Computed values

- tetragonal AlMn2Rh4Si (P4/mmm): PBE maximum atomic magnetic moment μ_max 3.62 Bohr magnetons, magnetic polarization J 0.97 T, magnitude of the spin polarisation of the Fermi-level density of states 64 %, energy by which FM order is favored over the best competing order 41 meV per magnetic atom
- tetragonal Au2CaO4 (I4_1/a): r2SCAN+rVV10 modulus of rigidity 55 GPa, Young's modulus 142 GPa
- hexagonal B2Na (P6/mmm): PBE magnetization M 0.00 μB/atom
- orthorhombic Bi2CsCuS4 (Cmc2_1): PBE density ρ 5.59 g/cm³, ΔE vs. competing phases 23 meV/atom, cohesive energy 3.25 eV/atom
- rhombohedral CaClNSr (R-3m): r2SCAN+rVV10 formation enthalpy -1.80 eV/atom
- rhombohedral CuPdPt (R3m): r2SCAN density ρ 14.36 g/cm³, cohesive energy 4.65 eV/atom, N(E_F) 0.95 per eV per atom
- orthorhombic FeO3Rb2 (Fmmm): r2SCAN+U maximum atomic magnetic moment μ_max 3.00 Bohr magnetons, magnetic polarization J 0.00 T, energy by which FM order is favored over the best competing order -113 meV per magnetic atom
- tetragonal strontium zinc oxide (SrZnO2) (I-42d): PBE formation enthalpy -2.00 eV/atom
- orthorhombic dicalcium ferrite (Ca2Fe2O5) (Ima2): PBEsol magnetization M 0.00 μB/atom
- monoclinic (H3O)Cl3·H2O (Pc): r2SCAN density ρ 1.59 g/cm³, ΔE vs. competing phases 51 meV/atom, cohesive energy 2.88 eV/atom
- rhombohedral FeLa2LiO6 (R-3): r2SCAN maximum atomic magnetic moment μ_max 2.37 Bohr magnetons, magnetic polarization J 0.00 T, energy by which FM order is favored over the best competing order -12.1 meV per magnetic atom
- trigonal LaO6SbTi (P312): HSE06 theoretical minimum direct band gap 4.88 eV, density ρ 5.51 g/cm³, ΔE vs. competing phases -13 meV/atom
- CsSi2BO6 (Pm): r2SCAN mean atomic volume 14.1 Å³/atom; vs measured: CsSi2BO6 (I41/acd): volume = 13.66 Å³/atom (diffraction)
- triclinic BClO3Si (P-1): vdW-DF-cx density ρ 1.95 g/cm³, ΔE vs. competing phases 33 meV/atom
- monoclinic Ge5IrLi10O18 (P2/c): r2SCAN (remark: the magnetic order is undecided) magnetization M 0.03 μB/atom
- monoclinic BU (C2/m): r2SCAN formation enthalpy -0.40 eV/atom
- hexagonal B6Hf2Zr (P6/mmm): r2SCAN formation enthalpy -1.07 eV/atom
- rhombohedral ordered LiSr0.5Ca0.5H3 (R32): DD-RSH-CAM with spin-orbit coupling theoretical smallest vertical gap relative to the band gap E_g, both from DD-RSH-CAM 0.00 eV
- trigonal Eu2H3I (P-3m1): r2SCAN+rVV10 density ρ 6.66 g/cm³, ΔE vs. competing phases -5 meV/atom, cohesive energy 3.24 eV/atom
- orthorhombic potassium difluorophosphate (KPO2F2) (Pnma): PBE0 magnetization M 0.00 μB/atom
- tetragonal AlOs2 (I4/mmm): r2SCAN mean atomic volume 13.7 Å³/atom
- L10 martensite FeGaNi2: r2SCAN mean atomic volume 11.7 Å³/atom
- orthorhombic AgF3Pd (Imma), transition: Néel: r2SCAN fit to orders, mean field molecular-field Néel point (fit to ordered spin states) 791 K
- rhombohedral lead hexafluorosilicate (PbSiF6) (R-3m): PBE magnetization M 0.00 μB/atom